Calculated properties

Formula  Space group  System  Functional  Remark  Result  observed
TaW  Cmme, #67  -  DFT (r2SCAN)  -  lattice constant a 3.227 Å; lattice constant b 4.621 Å; lattice constant c 9.069 Å; density 17.92 g/cm³; mean distance to the nearest neighbour 2.741 Å; shortest distance from Ta to its first shell of neighbours 2.781 Å  -
Cu₄HfSnO₈  P2/m, #10  -  DFT-PBE  -  energy of formation -1.26 eV/atom  -
Pt₃Zn₃In₂  Pmm2, #25  -  DFT-PBEsol  -  density of states within about 0.2 eV of the Fermi level 0.310 states/eV per atom  -
NaCl-type barium sulfide  -  at 1 GPa  DFT-PBE  -  volume 33.3 Å³/atom  BaS (Fm-3m) at ambient pressure: volume 32.58 Å³/atom (diffraction)
MgMn  Pm-3m  -  AM05  not the ground state  theoretical band gap 0.00 eV  -
CdSbTe₃  C2/m, #12  -  optB88-vdW  -  volume 35.4 Å³/atom  -
BST50  P4mm, #99  -1.5% biaxial strain in the (001) plane  DFT-PBEsol  -  energy relative to the unstrained cell 5.933 meV/atom; mean in-plane stress, positive in tension -5.033 GPa  -
ZrTi₃O₈  C222, #21  +0.8% biaxial strain in the (010) plane  DFT-PBE  doubtful  hole mass (harmonic mean over directions) 2.412 m_e  -
Si₂CGe  R3m, #160  -  DFT-PBE  -  lattice constant a 3.461 Å; lattice constant c 17.95 Å; density 3.767 g/cm³; mean distance to the nearest neighbour 2.050 Å  -
Ta₃Ge₂Si  P3̄m1, #164  -  PET-OMAD-S (machine-learned potential)  -  bulk modulus 156 GPa  -
LaNiO3  R-3c  -  DFT-PBEsol  -  density of states within about 0.2 eV of the Fermi level 0.389 states/eV per atom  -
MgMnSe2  Cm  +1.5% biaxial strain in the (001) plane  DFT-PBE  -  largest spin moment on one atom 4.352 μB; energy relative to the unstrained cell 2.124 meV/atom; mean in-plane stress, positive in tension 0.872 GPa  -